Simulation summary

Rb$_{2}$CuCl$_{4}$ in Cmce / r²SCAN+rVV10 / cell length a: 15.575 Å / length of lattice vector b: 7.033 Å / cell length c: 7.034 Å [lab value: a = 15.534, b = 7.197, c = 7.187 Å (diffraction, on the paper's own axes)]
pyrite-type RuS$_{2}$ in Pa-3 / optB88-vdW / cell length a: 5.675 Å [lab value: a = 5.6 Å (pyrite, 298 K, X-ray diffraction)]
RhGa3 in P42/mnm / optB88-vdW / cell length a: 6.554 Å / cell length c: 6.708 Å [lab value: a = 6.481, c = 6.527 Å (powder XRD)]
filled skutterudite CeOs$_{4}$P$_{12}$ / r²SCAN / cell length a: 8.090 Å [lab value: a = 8.063 Å (filled skutterudite, LaFe4P12 type)]
Ca2Ge in Pnma / GGA-PBEsol / cell length a: 7.504 Å / length of lattice vector b: 4.806 Å / cell length c: 8.943 Å [lab value: a = 7.734, b = 4.834, c = 9.069 Å (diffraction, on the paper's own axes)]
YAu$_{3}$ in Pmmn / HSEsol / cell length a: 4.992 Å / length of lattice vector b: 6.019 Å / cell length c: 5.092 Å
L12 ScAl$_{3}$ / HSE / cell length a: 4.092 Å [lab value: a = 4.103 Å (L12 ordered cubic, 300 K)]
hambergite (Be$_{2}$(BO$_{3}$)(OH)) / DFT-LDA / cell length a: 4.381 Å / length of lattice vector b: 9.624 Å / cell length c: 11.852 Å [lab value: a = 4.43, b = 9.776, c = 12.194 Å (diffraction, on the paper's own axes)]
full-Heusler Co$_{2}$MnSn / BEEF-vdW / cell length a: 6.018 Å [lab value: a = 5.999 Å (L2_1 Heusler)]
Na$_{2}$Zn$_{3}$(SeO$_{3}$)$_{4}$ in C2/c / RPBE / cell length a: 13.378 Å / length of lattice vector b: 6.935 Å / cell length c: 15.165 Å / beta: 89.77 degrees
orthorhombic GeS$_{2}$ / GGA-PBE (remark: it relaxed far from the starting structure) / cell length a: 11.055 Å / length of lattice vector b: 23.033 Å / cell length c: 8.385 Å [lab value: a = 11.66, b = 22.34, c = 6.86 Å (diffraction, on the paper's own axes)]
As₂K₃S₈Sm in C2/c / GGA-PBE / cell length a: 10.560 Å / length of lattice vector b: 19.473 Å / cell length c: 9.114 Å / beta: 117.93 degrees